First-principles data

We ran HSE on Ca2MgSe3 (space group Immm) and found that its volume is 24.3 Å³ per atom.
When BaNiSe2O8 (space group R-3) is calculated with SevenNet-0 (machine-learned potential), the lowest optical phonon at the zone centre (negative if imaginary) is 70.89 cm⁻¹.
We ran rVV10 on CH$_{3}$F$_{2}$NOS (space group P-1, no. 2) (remark: without LO-TO splitting) and found that its highest zone-center phonon is 3067 cm⁻¹.
When ZnSiO3 (space group Pnma) (on the lattice of ZnGeO3) is calculated with r²SCAN, the theoretical band gap is 3.29 eV.
We ran GGA-PBEsol on PbRaLi$_{2}$Se$_{4}$ (space group I-42m, no. 121) (remark: doubtful) and found that its static dielectric constant is 12.2.
We ran PET-OMat-S (machine-learned potential) on Ru$_{3}$Ti$_{5}$ (space group P4/mmm, no. 123) (+2.4% biaxial strain in the (100) plane) and found that its volume is 15.7 Å³ per atom.
We ran PBE+U on In$_{3}$Pd$_{3}$Eu (space group Pmmn, no. 59) and found that its magnetic moment is 1.02 μB per atom.
When HfNbMnFe (space group F-43m) is calculated with SG4, the density of states within about 0.2 eV of the Fermi level is 0.418 states/eV per atom, the mean Fermi velocity is 2.849 10⁵ m/s, the shear modulus (Hill average) is 87.68 GPa, the Young's modulus (Hill average) is 231.0 GPa, the elastic constant C11 is 402.8 GPa and the elastic constant C12 is 114.6 GPa.
We ran PET-OMat-S (machine-learned potential) on NiTi$_{2}$ZrSi$_{4}$ (space group Pm, no. 6) (-3.6% biaxial strain in the (001) plane) and found that its energy relative to the unstrained cell is 24.91 meV/atom and its mean in-plane stress, positive in tension is -7.310 GPa.
When niccolite (NiAs) (+1.5% biaxial strain in the (10-10) plane) is calculated with LDA, the volume is 13.7 Å³ per atom. When unstrained NiAs (P63/mmc) is measured, the volume is 14.07 Å³/atom (diffraction).
When SnCu$_{2}$O$_{4}$ (space group C2/m, no. 12) (on the lattice of Cd2SnO4) is calculated with HSE, the theoretical band gap is 0.00 eV.
We ran MACE-MPA-0 (machine-learned potential) on LaIrSbO6 (space group P-31c) and found that its transverse speed of sound in a polycrystal is 2.488 km/s and its elastic Debye temperature is 343.9 K.